Computed values

Task: estimate the r²SCAN result for orthorhombic BiSbSc8Te6 in Fmm2, orthorhombic (+1% uniaxial strain parallel to [010]).
Answer: cell length a 8.382 Å, b 13.75 Å, unit cell dimension c 14.51 Å, calculated density 5.784 g/cm³, nearest-neighbor distance averaged over all atoms 2.944 Å and minimum first-shell distance around Bi 2.973 Å

Q: What does r²SCAN give for tetragonal Ag3Cu4 in I4/mmm, tetragonal?
A: The cell length a is 2.880 Å, the unit cell dimension c is 23.64 Å, the calculated density is 9.784 g/cm³, the nearest-neighbor distance averaged over all atoms is 2.588 Å, the minimum first-shell distance around Ag is 2.688 Å and the d_max from Ag to its first coordination shell is 3.143 Å.

Task: estimate the r²SCAN result for orthorhombic N6Sb4Se in Pnnm, orthorhombic (remark: doubtful).
Answer: cell length a 6.657 Å

Q: What does r²SCAN give for orthorhombic LaNiO3 in Imma, orthorhombic?
A: The cell length a is 5.379 Å, the b is 7.577 Å, the unit cell dimension c is 5.458 Å, the calculated density is 7.334 g/cm³, the nearest-neighbor distance averaged over all atoms is 2.026 Å and the minimum first-shell distance around Ni is 1.917 Å.
Experiment gives LaNiO3 (perovskite, R-3c) a density of 7.212 g/cm³ (from unit-cell volume).

Task: estimate the r²SCAN result for HgMg7S6Se2 in P3m1.
Answer: cell length a 4.073 Å, unit cell dimension c 26.60 Å, calculated density 3.133 g/cm³ and nearest-neighbor distance averaged over all atoms 2.468 Å

Task: estimate the r2SCAN+D3(BJ) result for hexagonal MoSe6W2 in P-6m2, hexagonal (under 2 GPa).
Answer: cell length a 3.278 Å, unit cell dimension c 19.61 Å, calculated density 8.532 g/cm³, nearest-neighbor distance averaged over all atoms 2.521 Å, minimum first-shell distance around Mo 2.517 Å and d_max from Mo to its first coordination shell 2.517 Å

Q: What does r²SCAN give for tetragonal Ga4ScTa2 in I4/mmm, tetragonal ((001) biaxial strain, ε = +1.5%)?
A: The cell length a is 6.699 Å, the unit cell dimension c is 5.456 Å, the calculated density is 9.303 g/cm³, the nearest-neighbor distance averaged over all atoms is 2.710 Å, the minimum first-shell distance around Ga is 2.665 Å and the d_max from Ga to its first coordination shell is 2.894 Å.

Task: estimate the HSE06 result for cubic Cu6MoS8Sn in F-43m, cubic.
Answer: cell length a 10.88 Å, calculated density 4.399 g/cm³, nearest-neighbor distance averaged over all atoms 2.302 Å, minimum first-shell distance around S 2.232 Å and d_max from S to its first coordination shell 2.420 Å
Measurements on Cu6MoS8Sn (hemusite) find a density of 4.469 g/cm³ (calculated from X-ray cell).

Q: What does r²SCAN give for wurtzite indium antimonide?
A: The cell length a is 4.624 Å, the unit cell dimension c is 7.610 Å, the calculated density is 5.574 g/cm³, the nearest-neighbor distance averaged over all atoms is 2.837 Å, the minimum first-shell distance around In is 2.837 Å and the d_max from In to its first coordination shell is 2.847 Å.
In the lab, InSb (F-43m) shows a density of 5.775 g/cm³ (298 K). In the lab, InSb (P63mc) shows a = 4.571, c = 7.522 Å (nanostructure, X-ray diffraction).

Task: estimate the HSE06 result for Al5PSb4 in I-4.
Answer: cell length a 9.516 Å, unit cell dimension c 6.024 Å, calculated density 3.975 g/cm³, nearest-neighbor distance averaged over all atoms 2.528 Å, minimum first-shell distance around P 2.402 Å and d_max from P to its first coordination shell 2.402 Å

Q: What does r²SCAN give for monoclinic GeO5Sc2 in C2/c, monoclinic (-1% uniaxial strain parallel to [010])?
A: The cell length a is 10.95 Å, the b is 10.39 Å, the unit cell dimension c is 10.68 Å, the calculated density is 3.983 g/cm³, the nearest-neighbor distance averaged over all atoms is 1.865 Å and the minimum first-shell distance around Sc is 2.035 Å.

Task: estimate the PBEsol result for a 2D sheet of As5P.
Answer: cell length a 3.646 Å, b 13.12 Å, nearest-neighbor distance averaged over all atoms 2.415 Å, vertical distance between the top and bottom atoms 2.602 Å, minimum first-shell distance around As 2.337 Å and d_max from As to its first coordination shell 2.496 Å

Q: What does r²SCAN give for SbNiF6 in R-3 (at 3 GPa)?
A: The cell length a is 4.934 Å, the unit cell dimension c is 14.12 Å, the calculated density is 4.928 g/cm³, the nearest-neighbor distance averaged over all atoms is 1.982 Å, the minimum first-shell distance around Ni is 1.976 Å and the d_max from Ni to its first coordination shell is 1.976 Å.

Q: What does r²SCAN give for monoclinic CaIn2O6Si in Cc, monoclinic (under 8 GPa)?
A: The cell length a is 10.60 Å, the b is 8.835 Å, the unit cell dimension c is 5.480 Å, the calculated density is 5.370 g/cm³, the nearest-neighbor distance averaged over all atoms is 1.881 Å and the minimum first-shell distance around O is 1.608 Å.

Q: What does PBEsol give for hexagonal zinc telluride (ZnTe) in P63/mmc, hexagonal (under 2 GPa)?
A: The cell length a is 4.448 Å, the unit cell dimension c is 6.250 Å, the calculated density is 5.984 g/cm³, the nearest-neighbor distance averaged over all atoms is 2.568 Å, the minimum first-shell distance around Te is 2.568 Å and the d_max from Te to its first coordination shell is 2.568 Å.
Measurements on ZnTe (zincblende, F-43m) at ambient pressure find a density of 5.639 g/cm³.

Q: What does PBEsol give for La2Pd6In in P-3m1?
A: The cell length a is 5.726 Å, the unit cell dimension c is 6.177 Å, the calculated density is 9.765 g/cm³ and the nearest-neighbor distance averaged over all atoms is 2.709 Å.

Task: estimate the HSE06+D3 result for CFN in I4mm (at 4 GPa).
Answer: cell length a 3.931 Å, unit cell dimension c 5.137 Å, calculated density 1.884 g/cm³, nearest-neighbor distance averaged over all atoms 1.184 Å and average F-site bond length (first coordination sphere) 1.250 Å

Q: What does r²SCAN give for orthorhombic AlAu4GaLa2Zn2 in C222, orthorhombic (remark: doubtful: the k-mesh, or the interpolation on it, may be too coarse)?
A: The cell length a is 6.224 Å, the unit cell dimension c is 6.106 Å and the minimum first-shell distance around La is 3.341 Å.

Q: What does HSE06+D3 give for trigonal Pt2S3Se3Sn in P3m1, trigonal ((0001) biaxial strain, ε = -0.8%)?
A: The cell length a is 3.615 Å, the unit cell dimension c is 16.92 Å, the calculated density is 7.303 g/cm³, the nearest-neighbor distance averaged over all atoms is 2.487 Å, the minimum first-shell distance around Sn is 2.645 Å and the d_max from Sn to its first coordination shell is 2.649 Å.

Task: estimate the HSE06+D3 result for monoclinic C6H2F4O2 in P21/c, monoclinic.
Answer: cell length a 6.689 Å, b 4.680 Å, unit cell dimension c 10.27 Å, calculated density 2.019 g/cm³, nearest-neighbor distance averaged over all atoms 1.240 Å and lattice angle β of the conventional cell 111.3 °

Task: estimate the r²SCAN result for tetragonal CaGa6Pt in P4/mmm, tetragonal.
Answer: cell length a 4.295 Å, unit cell dimension c 8.162 Å, calculated density 7.207 g/cm³, nearest-neighbor distance averaged over all atoms 2.620 Å, minimum first-shell distance around Ca 3.270 Å and d_max from Ca to its first coordination shell 3.428 Å

Q: What does r²SCAN give for tetragonal calcium copper oxychloride (Ca2CuO2Cl2) in I4/mmm, tetragonal?
A: The cell length a is 3.850 Å, the unit cell dimension c is 15.20 Å, the calculated density is 3.635 g/cm³ and the nearest-neighbor distance averaged over all atoms is 2.323 Å.
As measured, Ca2CuO2Cl2 (I4/mmm) has a = 3.867, c = 15.041 Å (tetragonal K2NiF4-type, 300 K, diffraction).

Task: estimate the r²SCAN result for tetragonal AlGaPSb in P-4m2, tetragonal.
Answer: cell length a 4.104 Å, unit cell dimension c 11.64 Å, calculated density 4.226 g/cm³ and nearest-neighbor distance averaged over all atoms 2.471 Å

Task: estimate the r²SCAN result for BaCaPb4 in Pnma (+3% biaxial strain in the (010) plane).
Answer: cell length a 9.804 Å, b 7.092 Å, unit cell dimension c 12.15 Å, calculated density 7.911 g/cm³, nearest-neighbor distance averaged over all atoms 3.259 Å and minimum first-shell distance around Ca 3.225 Å

Q: What does PBEsol give for tetragonal CuEuFS in P4/nmm, tetragonal (+1% uniaxial strain parallel to [001])?
A: The cell length a is 3.822 Å, the unit cell dimension c is 8.551 Å, the calculated density is 7.086 g/cm³, the nearest-neighbor distance averaged over all atoms is 2.417 Å, the minimum first-shell distance around S is 2.388 Å and the d_max from S to its first coordination shell is 2.388 Å.
Experiment gives unstrained CuEuFS (P4/nmm) a = 3.947, c = 8.643 Å.

Q: What does PBEsol give for tetragonal Co4NNi4 in I4/mmm, tetragonal (+1.2% uniaxial strain parallel to [001])?
A: The cell length a is 4.969 Å, the unit cell dimension c is 7.283 Å, the calculated density is 8.948 g/cm³, the nearest-neighbor distance averaged over all atoms is 1.988 Å, the minimum first-shell distance around Ni is 1.878 Å and the d_max from Ni to its first coordination shell is 2.531 Å.

Q: What does PBEsol give for cubic Ba2MoO6V in Fm-3m, cubic (under 10 GPa)?
A: The cell length a is 7.786 Å, the calculated density is 7.283 g/cm³, the nearest-neighbor distance averaged over all atoms is 2.094 Å and the average V-site bond length (6 nearest neighbors) is 1.924 Å.

Task: estimate the r²SCAN result for monoclinic P2Pd8Sb in C2/m, monoclinic ((100) biaxial strain, ε = +1.5%).
Answer: cell length a 7.272 Å, b 10.98 Å, unit cell dimension c 4.454 Å, calculated density 10.01 g/cm³, nearest-neighbor distance averaged over all atoms 2.419 Å and minimum first-shell distance around Pd 2.376 Å

Q: What does HSE06 give for chalcopyrite-type zinc tin antimonide ((110) biaxial strain, ε = -3%)?
A: The cell length a is 6.295 Å, the unit cell dimension c is 12.30 Å, the calculated density is 5.831 g/cm³, the nearest-neighbor distance averaged over all atoms is 2.650 Å, the minimum first-shell distance around Sn is 2.778 Å and the d_max from Sn to its first coordination shell is 2.808 Å.
Experimentally, unstrained ZnSnSb2 (chalcopyrite, I-42d) has a = 6.273, c = 12.546 Å (298 K) and a density of 5.752 g/cm³ (X-ray).

Q: What does HSE06 give for orthorhombic Al3As3BSb in Amm2, orthorhombic?
A: The cell length a is 3.927 Å, the b is 7.878 Å, the unit cell dimension c is 11.26 Å, the calculated density is 4.180 g/cm³, the nearest-neighbor distance averaged over all atoms is 2.299 Å and the minimum first-shell distance around Sb is 2.359 Å.

Q: What does r²SCAN give for orthorhombic La3Mg2Sn in Cmmm, orthorhombic (-1.2% uniaxial strain parallel to [010])?
A: The cell length a is 5.338 Å, the b is 15.99 Å, the unit cell dimension c is 4.349 Å, the calculated density is 5.223 g/cm³, the nearest-neighbor distance averaged over all atoms is 3.390 Å and the minimum first-shell distance around La is 3.368 Å.

Task: estimate the HSE06 result for tetragonal N2OTaY in P4mm, tetragonal (under 2.5 GPa).
Answer: cell length a 3.952 Å, unit cell dimension c 4.225 Å, calculated density 7.900 g/cm³, nearest-neighbor distance averaged over all atoms 2.016 Å, minimum first-shell distance around O 1.863 Å and d_max from O to its first coordination shell 1.863 Å